DFT results

With r2SCAN meta-GGA, we obtain for FeCoSi2 [P21] a formation energy from the elements of -0.4 eV per atom.
Calculations on monoclinic LiMg2Al2PTe4 [#14] with r2SCAN meta-GGA yield a formation energy from the elements of -0.8 eV per atom.
With r²SCAN+U, we obtain for rhombohedral Fe8TiO14 [#146] a formation energy from the elements of -1.9 eV per atom.
Calculations on hexagonal RbSc19Zr4O4 [#187] with r2SCAN meta-GGA yield a formation energy from the elements of -0.9 eV per atom.
Calculations on monoclinic Y3W3Mo2O20 [#15] with r²SCAN+U yield a formation energy from the elements of -2.6 eV per atom.
With HSE06+D3, we obtain for TiMo2O7F2 [C2/c] a formation energy from the elements of -2.3 eV per atom.
With r2SCAN meta-GGA, we obtain for triclinic La8Cr3TiRu4O24 [#2] a formation energy from the elements of -2.8 eV per atom.
Calculations on rhombohedral Ge3As2Te6 [#166] with rev-vdW-DF2 yield a formation energy from the elements of -0.1 eV per atom.
Calculations on Ba7LaTa15TcO48 [P3] with PBE0 yield a formation energy from the elements of -3.1 eV per atom.
With r²SCAN+rVV10, we obtain for orthorhombic Sr2PtO3 [#40] a formation energy from the elements of -2.2 eV per atom.
Calculations on triclinic Tl4Al2SiTe2S5 [#2] with r²SCAN+rVV10 yield a formation energy from the elements of -0.8 eV per atom.
With r2SCAN meta-GGA, we obtain for Pt5Ga3 [Pmmm] a formation energy from the elements of -0.5 eV per atom.
With HSE06+D3, we obtain for CsGaAl2As2Te2 [P42/mmc] a formation energy from the elements of -0.7 eV per atom.
Calculations on monoclinic Ba5Ag6C32 [#10] with r2SCAN meta-GGA yield a formation energy from the elements of -0.1 eV per atom.
Calculations on monoclinic K2YBiTe4 [#10] with r²SCAN+rVV10 yield a formation energy from the elements of -1.2 eV per atom.
Calculations on tetragonal Hf16Ni31Al16Pb [#119] with r2SCAN meta-GGA yield a formation energy from the elements of -0.6 eV per atom.
Calculations on K6YZr4Se10 [R3m] with r²SCAN+rVV10 yield a formation energy from the elements of -1.6 eV per atom.
With r²SCANh, we obtain for monoclinic Bi2Ti5Sn17O48 [#5] a formation energy from the elements of -2.1 eV per atom.
With r2SCAN meta-GGA, we obtain for cubic lithia [#225] a formation energy from the elements of -2.0 eV per atom. Experimentally, it has a formation enthalpy of -598 kJ/mol (298 K, Kubaschewski thermochemical tables).
With r2SCAN meta-GGA, we obtain for Sr3Ru3O13 [P-1] a formation energy from the elements of -1.7 eV per atom.
Calculations on orthorhombic AgCrO4 [#62] with r²SCAN+U yield a formation energy from the elements of -1.2 eV per atom.
With r²SCANh, we obtain for tetragonal Be8Ge7AsP16 [#81] a formation energy from the elements of -0.3 eV per atom.
With r2SCAN meta-GGA, we obtain for rhombohedral Th2N [#166] a formation energy from the elements of -0.9 eV per atom.
Calculations on Ba10(O2)(PO4)6 [P-1] with r2SCAN meta-GGA yield a formation energy from the elements of -3.1 eV per atom.
Calculations on Hf2ZrGe2C2 [P-3m1] with r2SCAN meta-GGA yield a formation energy from the elements of -0.6 eV per atom.
With r²SCAN+rVV10, we obtain for monoclinic MnIn31As31Se [#8] a formation energy from the elements of -0.4 eV per atom.
With r2SCAN meta-GGA, we obtain for tetragonal Hf2Sb [#139] a formation energy from the elements of -0.5 eV per atom.
Calculations on orthorhombic ZnGeSe3 [#17] with r2SCAN meta-GGA yield a formation energy from the elements of -0.5 eV per atom.
With r2SCAN meta-GGA, we obtain for monoclinic Y3Hf2N5 [#12] a formation energy from the elements of -2.0 eV per atom.
With r2SCAN meta-GGA, we obtain for trigonal CsTi24N27 [#162] a formation energy from the elements of -1.8 eV per atom.
Calculations on orthorhombic KHf2S4 [#62] with r2SCAN meta-GGA yield a formation energy from the elements of -1.8 eV per atom.
With r2SCAN meta-GGA, we obtain for trigonal Ta2Au2C [#164] a formation energy from the elements of -0.4 eV per atom.